Simulation summary

formula; symmetry; system; method; result; experimental value
ZrNiAl; P-62m, No. 189; -; DFT-r2SCAN; "lattice parameter a 6.839 angstrom; c-axis length 3.517 angstrom"; a = 6.915 Å (X-ray diffraction)
Ba2UCu2Se5; C2/m, No. 12; P_Se center (site 3 of 3), 1 out of 15; DFT-PBEsol; "lattice parameter a 13.96 angstrom; unit-cell edge length b 4.144 angstrom; c-axis length 9.538 angstrom; average bond length at the dopant site (2 nearest neighbors) 2.230 angstrom; change in cell volume per atom -0.349 %"; -
Al3P2As; Pm, No. 6; -; DFT-r2SCAN; "lattice parameter a 6.792 angstrom; unit-cell edge length b 3.921 angstrom; c-axis length 9.598 angstrom"; -
ordered Cd0.5Zn0.5S; I-4m2, No. 119; Al_Zn center, 1 out of 8; DFT-r2SCAN; "lattice parameter a 8.009 angstrom; c-axis length 11.31 angstrom; average bond length at the dopant site (4 nearest neighbors) 2.320 angstrom; change in cell volume per atom 1.269 %"; -
Pd3Pb2Te2; Pmmn; Mo substituting for Pd (9-fold site), 1 in 12; DFT-r2SCAN; "lattice parameter a 5.873 angstrom; unit-cell edge length b 8.755 angstrom; c-axis length 6.691 angstrom; average bond length at the dopant site (9 nearest neighbors) 2.882 angstrom; change in cell volume per atom 0.394 %"; -
CsSc2F7; Cmmm; -; DFT-HSE06; "lattice parameter a 6.533 angstrom; unit-cell edge length b 11.17 angstrom; c-axis length 4.118 angstrom"; -
AgCd2AlO4; I-42m; -; DFT-HSE06; "lattice parameter a 5.104 angstrom; c-axis length 8.848 angstrom; theoretical density 6.103 g/cm³; average nearest-neighbor distance 1.953 angstrom; shortest interatomic distance d_min 1.769 angstrom"; -
CrHfCN; Cm, No. 8; vanadium-on-chromium substitution, 1 out of 8; DFT-r2SCAN; "lattice parameter a 5.442 angstrom; unit-cell edge length b 3.150 angstrom; c-axis length 5.299 angstrom; average bond length at the dopant site (6 nearest neighbors) 2.170 angstrom; change in cell volume per atom 0.007 %"; -